Calculated properties

crystal	space group	case	method	work function [eV]	lab value
La2Pt3CuSi4	P-4m2	(112) surface, ending in PtSi over La2PtCuSi2	DFT (r2SCAN)	3.83	-
Fe7Co	Immm	(011) surface, ending in half a plane of Fe over Fe and Co	DFT (r2SCAN)	4.38	-
LaMnCuGe₂ (103)	I4̄m2	Mn termination above Ge	DFT (r2SCAN)	3.53	-
double perovskite Ba₂LuIrO₆ (110)	-	2 O termination above Ba₂LuIrO₂	DFT (r2SCAN)	4.08	-
Hf6CoGa2	P-62m	(0001) surface, ending in Hf3Ga2 over Hf3Co	DFT (r2SCAN)	3.38	-
GdMg₃ (111)	Fm3̄m	Gd termination above Mg	DFT (r2SCAN)	2.78	-
SrZn2	Imma	(011) surface, ending in Zn over Zn and Sr	DFT (r2SCAN)	3.35	-
Ni2Pt	C2/m	(001) surface, ending in half a plane of Ni over Pt	DFT (r2SCAN)	4.81	-
TiGeSb (001)	P4/nmm	Sb termination above Ti	DFT (r2SCAN)	4.73	-
TaMnIrPt	Pmmm	(111) surface, ending in TaMnIrPt over TaMnIrPt	DFT (r2SCAN)	4.71	-
BaPdSb₂ (131)	Cmcm	Pd termination above Sb	r2SCAN+rVV10	3.77	-
C15 LaRh₂ (111)	Fd3̄m	La termination above 3 Rh	DFT (r2SCAN)	2.03	-
Y₂AlGe₃ (101)	Pnma	Y termination above Y and Ge	DFT (r2SCAN)	3.15	-
BaYCoMnO5	Pm	(100) surface, ending in CoMnO3 over BaYO2	DFT (r2SCAN)	4.84	-
LaPt₂Sb₂ (100)	P2₁/m	Sb termination above LaPtSb	DFT (r2SCAN)	4.06	-
TbPdAl	P-62m	(0001) surface, ending in Tb3Pd over Pd2Al3	DFT (r2SCAN)	3.40	-
V4ZnGeC2	P-6m2	(10-11) surface, ending in Ge over V and C	DFT (r2SCAN)	4.08	-
BaPtAs₂ (010)	Cmcm	As termination above Ba	DFT (r2SCAN)	4.46	-
TiRuGe (110)	Ima2	Ti termination above Ru	DFT (r2SCAN)	4.06	-
EuAg₅ (101̄0)	P6/mmm	a half-occupied layer of Ag termination above EuAg	DFT (r2SCAN)	3.41	-
Hg5Se4S	R3m	(10-11) surface, ending in half a plane of Hg over Se, Hg, Se, Hg, Se, Hg and S	r2SCAN+rVV10	5.34	-
HfRh₄Zn₂Si (112)	P4/mmm	2 Rh termination above HfZn₂Si	DFT (r2SCAN)	4.79	-
orthorhombic SrIrO₃ (010)	-	a half-occupied layer of Ir termination above O	DFT (r2SCAN)	5.82	SrIrO3 (orthorhombic perovskite, Pnma): work function 5.3 eV (film, XPS secondary electron cut-off)
hexagonal close-packed Tc (0001)	-	Tc termination above Tc	DFT (r2SCAN)	4.67	Tc (P63/mmc): work function 4.88 eV (polycrystal)